Rh (space group Fm-3m), at 3 GPa by GFN1-xTB (tight binding) => cell volume per atom 14.0 Å3/atom; vs experimental value: Rh (Fm-3m) at ambient pressure: volume 13.75 Å³/atom (diffraction)
InBP2 (space group P3m1), +1% uniaxial strain along [0001] by revPBE => cell volume per atom 19.0 Å3/atom
PbO (space group Pmn21), -1.6% (010) biaxial strain by LDA (remark: doubtful) => cell volume per atom 17.5 Å3/atom; vs experimental value: unstrained PbO (P4/nmm): volume 19.67 Å³/atom (182 K, diffraction)
marcasite-type OsAs2 by LAK => cell volume per atom 17.6 Å3/atom; vs experimental value: volume 16.66 Å³/atom (298 K, diffraction)
SnSi7 (space group P-43m), -1% biaxial strain in the (001) plane by MS2 => cell volume per atom 21.3 Å3/atom
ordered W0.5Mo0.5N (space group P3m1) by SevenNet-0 (machine-learned potential) => cell volume per atom 12.0 Å3/atom
SnPBr (space group P3m1), P = 0.5 GPa by r2SCAN+rVV10 => cell volume per atom 26.4 Å3/atom
ordered Cd0.25Zn0.75Te (space group Cm), -1.5% (001) biaxial strain by PBEsol => cell volume per atom 29.0 Å3/atom
LiCu3In2 (space group P63/mmc) by PBE => cell volume per atom 18.9 Å3/atom
ordered ZnS0.5Se0.5 (space group R3m), uniaxial strain ε = -1.2% along [0001] by SevenNet-0 (machine-learned potential) => cell volume per atom 21.8 Å3/atom
GeBi2Te4 (space group I-4m2) by PBE => cell volume per atom 34.6 Å3/atom; vs experimental value: GeBi2Te4 (R-3m): volume 29.61 Å³/atom (diffraction)
SrMnZnF6 (space group P-31c) by PBE+U => cell volume per atom 15.4 Å3/atom
rhombohedral GeTe by PET-OMat-S (machine-learned potential) => cell volume per atom 28.3 Å3/atom; vs experimental value: GeTe (Fm-3m): volume 26.81 Å³/atom (diffraction)
Te (space group Pm-3m), -0.75% (110) biaxial strain by MS2 => cell volume per atom 30.6 Å3/atom; vs experimental value: unstrained Te (P3221): volume 33.77 Å³/atom (diffraction)
trigonal Se (space group P3221) by MACE-MPA-0+D3(BJ) (machine-learned potential) (remark: doubtful: it relaxed to a cell whose proportions differ from the given one's by over 8%) => cell volume per atom 28.7 Å3/atom; vs experimental value: volume 27.10 Å³/atom (diffraction)
Sr2Cu5Cd5 (space group P-6m2) by PBE (remark: doubtful) => cell volume per atom 21.2 Å3/atom
Li3Ge (space group Fm-3m) by PBE => cell volume per atom 15.2 Å3/atom
L12 PdFe3 (space group Pm-3m) by PBE => cell volume per atom 12.9 Å3/atom; vs experimental value: volume 13.91 Å³/atom (diffraction)
SnV2CGe2 (space group I-4m2) by PET-OMAD-S (machine-learned potential) (remark: doubtful: it relaxed to a cell whose proportions differ from the given one's by over 8%) => cell volume per atom 17.4 Å3/atom
GeSi2 (space group Cm), uniaxial strain ε = +0.75% along [001] by PET-OMat-S (machine-learned potential) => cell volume per atom 21.5 Å3/atom
ordered Cd0.5Zn0.5O (space group Cm) by MACE-MPA-0 (machine-learned potential) => cell volume per atom 14.6 Å3/atom
InB2As3 (space group P3m1) by PBEsol => cell volume per atom 17.7 Å3/atom
tetragonal MoO2, uniaxial strain ε = +1.2% along [001] by PBE => cell volume per atom 11.6 Å3/atom; vs experimental value: unstrained MoO2 (P42/mnm): volume 11.02 Å³/atom (diffraction)
double perovskite Ba2ScNbO6 (space group Fm-3m) by PBEsol => cell volume per atom 13.7 Å3/atom
Ga4B3P7 (space group Cm) by PBE => cell volume per atom 16.5 Å3/atom
CuZrWO6 (space group P42nm) by PBEsol => cell volume per atom 11.5 Å3/atom
ordered AlP0.5As0.5 (space group R3m), -3.6% (11-20) biaxial strain by PET-OMAD-S+D3(BJ) (machine-learned potential) => cell volume per atom 20.1 Å3/atom
FePS3 (space group C2/m) by rev-vdW-DF2 (remark: not the ground state) => cell volume per atom 18.8 Å3/atom; vs experimental value: volume 19.73 Å³/atom (diffraction)
Eu2Sc2Ni7Ge2 (space group Pbam) by PBE+U => cell volume per atom 16.3 Å3/atom
Sc8AlBN10 (space group R-3m) by PBE => cell volume per atom 10.6 Å3/atom
ordered Ta0.5Nb0.5C (space group P-6m2), -2.4% (0001) biaxial strain by r2SCAN+SOC => cell volume per atom 11.1 Å3/atom
CuIn2PS2 (space group I-4m2) by PBE => cell volume per atom 23.4 Å3/atom